Simulation summary

Within evGW0@PBEsol, rhombohedral CsInO$_{2}$ [R-3m] (on the lattice of RbInO2) is found to have a calculated E$_{g}$ of 4.0 eV.

Within r2SCAN+rVV10, rhombohedral aluminum carbide [R-3m] (-0.75% biaxial strain in the (11-20) plane) is found to have a calculated E$_{g}$ of 1.6 eV. In experiments on unstrained Al4C3 (R-3m), the band gap is 2.3 eV (single crystal, optical absorption).

Within HSE06, stannite Cu$_{2}$HgGeS$_{4}$ [I-42m] is found to have a calculated E$_{g}$ of 1.2 eV. In the lab, Cu2HgGeS4 (high-temperature orthorhombic, Pmn21) shows a band gap of 1.6 eV.

Within HSE06, tetragonal NiAu$_{3}$ [P4/mmm] is found to have a calculated E$_{g}$ of 0.0 eV.

Within HSE06, monoclinic Ag$_{2}$PbO$_{2}$ (silver plumbite) [C2/c] (+2.4% biaxial strain in the (010) plane) is found to have a calculated E$_{g}$ of 2.3 eV.

monoclinic Sn$_{2}$PbSTe$_{2}$ [Cm] was studied in LDA (remark: doubtful: the gap is so narrow that the bands may be crossed or inverted), where its calculated E$_{g}$ equals 0.1 eV.

Within HSE06, rhombohedral Mg$_{2}$NiAu$_{3}$ [R-3m] is found to have a calculated E$_{g}$ of 0.0 eV.

Within r2SCAN, trigonal BeZnTe$_{2}$ [P3m1] (-0.75% biaxial strain in the (0001) plane) is found to have a calculated E$_{g}$ of 2.1 eV.